- Ca$_2$PtIn$_8$ (space group P4/mmm, No. 123): phonons alone in r2SCAN, at 300 K electron MFP at 300 K from r²SCAN 8.1 nm
- BaCuCl$_3$ (space group Cmcm, No. 63): r2SCAN+rVV10 theoretical density 4.06 g/cm^3, E$_{compound}$ − E$_{competing}$ phases 87 meV per atom, atomisation energy per atom 4.04 eV per atom
- DyCrTeO6 (space group P-31c): r2SCAN+U B$_0$ 166 GPa
- Sc$_2$GeO$_5$ (space group C2/c, No. 15): G₀W₀@r2SCAN calculated E$_g$^dir (G0W0, no excitonic effects) 7.18 eV
- Ag$_2$CuAsS$_4$ (space group I$\bar{4}$, No. 82): DFT-HSE06 atomic volume 21 Å³ per atom
- double perovskite LiPr$_2$OsO$_6$: DFT-r2SCAN (remark: 4f moments left out) magnetic moment per atom 0.0 μ_B/atom
- Ta2CoSi2 (space group C2/m): r2SCAN+rVV10 site magnetic moment (max.) 0.60 μ_B, magnetization 0.00 T, absolute spin polarisation at the Fermi level 0.00 %, energy change from FM to the most stable non-FM ordering -20 meV per magnetic atom
- NiSO4 (space group Cmcm), temperature: 300, mass of: Ni, mass: 117.4: Boltzmann equation in r2SCAN+U, with Ni's mass set to 117.4 mean phonon Γ/ω at 300 K (r2SCAN+U BTE, atomic mass of one species altered) 1.58 %, fraction of κ$_L$ due to wave-like tunneling at 300 K from the r2SCAN+U Boltzmann transport equation with one element's atomic mass altered 1.77 %, four-phonon scattering fraction for heat-carrying phonons at 300 K (BTE, r2SCAN+U, one element's mass changed) 6.3 %, phonon MFP at 50% κ$_L$ accumulation at 300 K from the r2SCAN+U BTE with the atomic mass of one element modified 39.6 nm
- K$_2$Hf$_2$S$_5$ (space group C2/m, No. 12), wavelength: 850, thickness: 1000, diameter: 20, bias: 1, gap: HSE06, bands: hse06: HSE06, with r2SCAN's spin-orbit correction calculated bandgap of the photodiode absorber 1.93 eV
- Li$_3$MoO$_4$ (space group I$\bar{4}$2m, No. 121): DD-RSH-CAM with spin-orbit coupling calculated band-gap energy 2.7 eV
- Sr$_3$Fe$_2$MoO$_9$ (space group P2$_1$/c, No. 14): r2SCAN+U theoretical density 5.54 g/cm^3, E$_{compound}$ − E$_{competing}$ phases -4 meV per atom
- BaFeO$_4$ (space group I4$_1$/a, No. 88): DFT-HSE06 calculated E$_g$^dir 3.05 eV
- YTa$_7$O$_{19}$ (space group P$\bar{6}$c2, No. 188): DFT-HSE06 calculated E$_g$^dir 4.83 eV, bandgap calculated with spin–orbit coupling (SOC) 4.65 eV
- forsterite (Mg$_2$SiO$_4$) (space group Pnma, No. 62): r2SCAN+U (remark: without LO-TO splitting) highest optical phonon frequency at Γ 985 cm⁻¹; vs expt.: highest zone-centre phonon 987 cm⁻¹ (single crystal, infrared reflectivity)
- orthorhombic SiSe2 (space group Ibam), temperature: 300: HSE06+D3 κ$_L$ along the highest-κ$_L$ direction (BTE, HSE06, 300 K) 16.54 W m-1 K-1, average isotopically pure lattice thermal conductivity at 300 K (BTE, HSE06) 6.63 W m-1 K-1, 4ph share of the total scattering rate of heat-carrying phonons at 300 K (HSE06 phonon BTE) 17.5 %, phonon MFP at 50% of cumulative κ$_L$ at 300 K from the HSE06 Boltzmann transport equation 21.3 nm, BTE-calculated a-axis lattice thermal conductivity κ$_L$ at T = 300 K at the HSE06 level 1.23 W m-1 K-1, HSE06-BTE κ$_l$ ∥ b at 300 K 1.16 W m-1 K-1
- ZnIn2GeN4 (space group Pmn21): DFT-HSE06 calculated band-gap energy 1.7 eV